Calculated properties

| Compound | Space group | Functional | Remark | ΔEf [eV per atom] | measured |
|---|---|---|---|---|---|
| tetragonal K₃Ca₂F₇ | I4/mmm | r2SCAN+D3(BJ)-ATM | - | -3.59 | - |
| monoclinic CsNaH₄N₂ | Pm | GGA-PBEsol | - | -0.35 | - |
| ScHf2N2 | Immm | r²SCAN | doubtful: two programs disagree under PBEsol | -1.60 | - |
| trigonal CuAsSe | P-3m1 | HSE | - | -0.12 | - |
| tetragonal TiCu₂Si | P4/mmm | SevenNet-l3i5 (machine-learned potential) | - | -0.26 | - |
| trigonal Ta₂PtAl₃ | P3m1 | BLYP | - | -0.27 | - |
| monoclinic BaSbAuTe₃ | P2₁/m | PET-OMAD-S (machine-learned potential) | - | -0.60 | - |
| rhombohedral MgHgZn₃S₅ | R3m | GGA-PBEsol | - | -0.79 | - |
| orthorhombic Cu₅Ge | Cmmm | PBEsol+D3(BJ) | doubtful: it includes the strain energy of another functional's geometry | -0.02 | - |
| RbKO6 | C2/m | GGA-PBEsol | - | -0.68 | - |
| tetragonal ordered Hf₀.₅Ti₀.₅O₂ | P-42₁m | mBEEF | doubtful: it includes the strain energy of another functional's geometry | -3.55 | HfTiO4 (orthorhombic alpha-PbO2 type, disordered, Pbcn): formation enthalpy -2034 kJ/mol (powder, 298 K, oxide-melt solution calorimetry with tabulated oxide enthalpies) |
| orthorhombic TaAu₃ | Pmmn | r2SCAN-L | doubtful: it includes the strain energy of another functional's geometry | 0.07 | - |